Calculated properties

HSE06 gives BiInSeTe (space group R-3m) (2 + 2 superlattice) a ΔH_f of -0.3 eV per atom. MACE-MPA-0 (machine-learned potential) predicts that rock-salt InP has a ΔH_f of 0.0 eV per atom. Experimentally, InP (F-43m) has a formation enthalpy of -88.7 kJ/mol (298 K). HSE06 gives ordered InAsTe0.5S0.5Se2 (space group P3m1) (1 + 1 superlattice) a calculated band gap of 0.6 eV. PBEsol gives AgBaGaLi (space group P21/m) (2 + 2 superlattice) an average volume per atom of 26 Å³ per atom. r2SCAN predicts that FeMnP2Ta8 (space group P422) (1 + 1 superlattice) (remark: doubtful: it includes the strain energy of another functional's geometry) has a ΔH_f of -0.3 eV per atom. r2SCAN predicts that LaFeO3 (space group Pm-3m) has an average DOS within approximately ±0.4 eV of the Fermi level of 0.340 states/eV per atom, a degree of spin polarisation around E_F of -46.05 % and a max. atomic spin moment m_s of 3.344 μB. Experimentally, LaFeO3 (Pnma) has an ordered moment of 4.65 μB (for Fe, 43 K, neutron powder diffraction). r2SCAN+rVV10 predicts that TiVB2 (space group Amm2) (1 + 1 superlattice) has an average DOS within approximately ±0.4 eV of the Fermi level of 0.419 states/eV per atom. MS0 predicts that Co3Ge2PtSi2Zr2 (space group Pm) (2 + 2 superlattice) has an average DOS within approximately ±0.4 eV of the Fermi level of 0.425 states/eV per atom. PBEsol+DMFT predicts that Co2Ga2Sc (space group I4/mmm) has a highest long-lived on-site d-electron moment in the paramagnetic (PM) phase of 0.138 μB, a largest unscreened (instantaneous) d-shell local moment of 1.425 μB and a quasiparticle mass enhancement of 1.300. MACE-MPA-0 (machine-learned potential) gives Co2V2Se3S3 (space group Pm) (1 + 1 superlattice) a bulk modulus B of 64 GPa. PBEsol+SOC gives Nd2O3 (space group P-3m1) a max. atomic spin moment m_s of 2.787 μB and a max. abs. orbital moment on a single atom of 1.868 μB. Measurements on Nd2O3 (P-3m1) find an ordered moment of 1.87 μB (trigonal A-type, ceramic, for Nd, 0.28 K, neutron powder diffraction). PBEsol gives Li3AgH4Se4 (space group P2) an average volume per atom of 18 Å³ per atom.